Bi₂Ge₂SSeTe₃ [#8], under 2 GPa by GGA-PBEsol -> cell volume per atom 27.5 Å^3/atom
Mo₂TaTe₈W [#6] by rev-vdW-DF2 -> cell volume per atom 26.4 Å^3/atom
Ba₃Fe₂O₈Ti [#40] by PBE+U -> cell volume per atom 14.7 Å^3/atom
B₂NP [#12], under 1 GPa by DFT-LDA -> cell volume per atom 11.5 Å^3/atom
NiAs-type MoN [P63/mmc], +2.4% uniaxial strain along [0001] by DFT-LDA -> cell volume per atom 9.8 Å^3/atom; vs experiment: unstrained MoN (P63mc): volume = 10.01 Å³/atom (diffraction)
alpha-cristobalite-like carbon dioxide by GGA-PBEsol -> cell volume per atom 7.6 Å^3/atom; vs experiment: CO2 (Pa-3): volume = 14.82 Å³/atom (150 K, diffraction)
fluorite-type magnesium fluoride [#225] by CHGNet 0.3.0 (machine-learned potential) -> cell volume per atom 10.4 Å^3/atom; vs experiment: MgF2 (P42/mnm): volume = 10.88 Å³/atom (diffraction)
In₈S₂Se₃Te₃ [#6] by PET-OMAD-S+D3(BJ) (machine-learned potential) -> cell volume per atom 28.7 Å^3/atom
La2PdCuSb4 [P-4m2] by GGA-PBEsol -> cell volume per atom 24.4 Å^3/atom
CNTi₂ [#166], ε_biax = +2.25% in the (0001) plane by DFT-LDA -> cell volume per atom 9.7 Å^3/atom
Ga6PAs5 [P3m1], +1.2% biaxial strain in the (10-10) plane by PET-OMAD-S+D3(BJ) (machine-learned potential) -> cell volume per atom 21.9 Å^3/atom
titanium dioxide (TiO₂) [#154], ε_biax = +2.4% in the (0001) plane by GFN1-xTB (tight binding) -> cell volume per atom 17.3 Å^3/atom; vs experiment: unstrained TiO2 (P42/mnm): volume = 10.41 Å³/atom (diffraction)
Sb5AlAs6 [P-4m2], at 6 GPa by r²SCAN -> cell volume per atom 26.2 Å^3/atom
AlGaP₂ [#160] by PET-OMAD-S (machine-learned potential) -> cell volume per atom 20.3 Å^3/atom
HZO (HfZrO₄) [#88], -1% uniaxial strain parallel to [001] by SevenNet-l3i5 (machine-learned potential) -> cell volume per atom 11.4 Å^3/atom
strontium hafnate (SrHfO₃) [#127], +1.5% uniaxial strain parallel to [110] by r²SCAN -> cell volume per atom 13.8 Å^3/atom
C₈Si₇Zr [#156] by PET-OMAD-S (machine-learned potential) -> cell volume per atom 11.0 Å^3/atom
MgPb [#51], -1% uniaxial strain parallel to [010] by EAM (force field) (remark: doubtful: it relaxed to a cell whose proportions differ from the given one's by over 8%) -> cell volume per atom 25.6 Å^3/atom
wurtzite gallium phosphide by r2SCAN+D4 -> cell volume per atom 20.0 Å^3/atom; vs experiment: GaP (F-43m): volume = 20.24 Å³/atom (diffraction)
KY2CuS4 [Cmcm], +0.5% biaxial strain in the (001) plane by PET-OMAD-S+D3(BJ) (machine-learned potential) -> cell volume per atom 21.1 Å^3/atom; vs experiment: unstrained KY2CuS4 (Cmcm): volume = 22.50 Å³/atom (diffraction)
CoNiPdPt [#6], ε_biax = -1% in the (001) plane by PET-OMat-S (machine-learned potential) -> cell volume per atom 13.2 Å^3/atom
Ta₂Zr₃ [#156] by PET-OMAD-S (machine-learned potential) -> cell volume per atom 20.3 Å^3/atom
Ru11Pt [Pmm2] by r²SCAN -> cell volume per atom 13.6 Å^3/atom
SnWSe4 [P-3m1] by rev-vdW-DF2 -> cell volume per atom 23.3 Å^3/atom
AgCaGe [#189], ε_biax = +0.5% in the (0001) plane by GGA-PBE -> cell volume per atom 22.1 Å^3/atom
Ba₃N [#193], -1% uniaxial strain parallel to [0001] by PBE+D3 -> cell volume per atom 44.4 Å^3/atom
Ag₂MgPb [#194] by MACE-MPA-0 (machine-learned potential) -> cell volume per atom 23.3 Å^3/atom
β-ditantalum nitride, +2.4% uniaxial strain parallel to [0001] by GGA-PBE -> cell volume per atom 13.6 Å^3/atom
tantalum tetratelluride (TaTe₄) [#124], ε_biax = -2.4% in the (001) plane by GGA-PBE -> cell volume per atom 29.7 Å^3/atom; vs experiment: unstrained TaTe4 (P4cc): volume = 28.89 Å³/atom (diffraction)
stannite copper cadmium tin selenide, ε_biax = -1.6% in the (001) plane by PET-OMAD-S (machine-learned potential) -> cell volume per atom 23.7 Å^3/atom; vs experiment: unstrained Cu2CdSnSe4 (I-42m): volume = 24.26 Å³/atom (diffraction)
BiCl₆Rb₃ [#225] by GGA-PBEsol -> cell volume per atom 37.4 Å^3/atom
GeIr₄Si₃ [#146] by DFT-LDA -> cell volume per atom 13.4 Å^3/atom